Computed values

Compound  Symmetry  System  Method  Remark  Highest zone-center phonon [cm⁻¹]  experiment
NaInRuH6  P312  -  HSE  without LO-TO splitting  1957  -
In₂AlGaSbAs₃  Cm  -  HSE  without LO-TO splitting  334  -
zirconium vanadium phosphide (ZrV₃P₂)  I4mm  -  GGA-PBEsol  without LO-TO splitting  423  -
CsAgPo  P4/nmm  -  LDA  without LO-TO splitting  101  -
Al₈P₅Sb₃  Pm  -  GGA-PBEsol  without LO-TO splitting  438  -
tin carbide (Sn₇C)  Pm  +3.6% shear, axes [001] and [010]  r²SCAN  without LO-TO splitting  523  -
Y₂CN₂O₂  P3̄m1  -  GGA-PBEsol  without LO-TO splitting  2145  -
ZrSn₂S₄Se₂  P3m1  -  MACE-MPA-0+D3(BJ) (machine-learned potential)  without LO-TO splitting  336  -
Be₂Cd₃STe₄  Imm2  at 6 GPa  r²SCAN  without LO-TO splitting  586  -
calcium tungsten oxide (Ca₃W₂O₉)  R3̄m  -  PET-MAD-S 1.6+D3(BJ) (machine-learned potential)  without LO-TO splitting  943  -
rock-salt cadmium(II) oxide  -  biaxially strained by +0.8% in the (001) plane  r²SCAN  without LO-TO splitting  287  unstrained CdO (rocksalt, Fm-3m): highest zone-centre phonon 262 cm⁻¹ (infrared measurements)
indium gallium aluminum phosphide (In₃GaAl₃P₇)  R3m  -  PET-MAD-S 1.6 (machine-learned potential)  without LO-TO splitting  460  -
V₄SiTe₈  F4̄3m  -  GGA-PBEsol  without LO-TO splitting  324  -
tetragonal rutile stannic oxide  -  biaxially strained by -3% in the (110) plane  GGA-PBEsol  without LO-TO splitting  809  unstrained SnO2 (rutile, P42/mnm): highest zone-centre phonon 776 cm⁻¹ (single crystal, B2g, Raman)
ZrRhBi  F-43m  -2% biaxial strain in the (001) plane  r²SCAN  without LO-TO splitting  203  -
MgHg₃SSe₂Te  Cm  -  GGA-PBEsol  without LO-TO splitting  326  -